First-principles data

When NbRuTiW [Pmmm] is calculated with PBEsol, the electronic DOS in a window of about ±0.4 eV centered on the Fermi energy is 0.601 states/eV per atom.
When dittmarite-type H2KNiO5P is calculated with HSE06, the highest spin moment of any atom is 1.764 μ_B.
We ran PBEsol on Z phase (CrNNb) and found that its formation energy from the elements is -0.9 eV/atom.
When a (110) film of Ca5Zn4Ge (about 10 Å thick (on the ordered crystal's own axes), with Mg for the outermost Ca) is calculated with r2SCAN, the calculated bandgap energy is 0.0 eV.
We ran SG4 on NiCu6Al [P4/mmm] and found that its electronic DOS in a window of about ±0.4 eV centered on the Fermi energy is 0.383 states/eV per atom.
We ran HISS on a sheet of NaH3O2 [Pbca] (1 layer) and found that its calculated minimum direct band gap is 6.667 eV.
We ran r2SCAN on RuSc4Zn [P4/mmm] and found that its a is 3.267 Å, its c lattice constant is 11.47 Å, its D_calc is 4.697 g/cc, its average nearest-neighbor distance ⟨dNN⟩ is 2.802 Å and its average bond length from Zn to its 8 closest atoms is 2.845 Å.
When Na_Mg in Ba2Bi2Mg [C2/c] (1/6 substitution) is calculated with HSE06, the calculated width of the largest electronic gap close to EF is 1.076 eV and the calculated electronic gap between occupied and empty levels is 0.000 eV.
We ran WC on the (010) surface of BiTaO4 (bismuth tantalate) [Cm] (d_slab = 7.9 Å) (remark: doubtful: it includes the strain energy of another functional's geometry) and found that its surface energy γ is 0.6 J/m2.
When Tl2Te3 (dithallium tritelluride) [C2/c] is calculated with PBEsol, the calculated minimum direct band gap is 0.501 eV. Experiment gives Tl2Te3 (C2/c) a band gap of 0.7 eV (single crystal, conductivity and Hall effect).
When the (110) surface of Y4Ag3Zn [P4/mmm] (7.5 Å film) is calculated with PET-OMat-S (machine-learned potential), the surface energy γ is 0.9 J/m2.
When Sn_Bi in BiInPt5 [P4/mmm] (1/4 substitution) is calculated with MS-B86bl (remark: doubtful: it includes the strain energy of another functional's geometry), the substitution energy E_sub is -1.1 eV.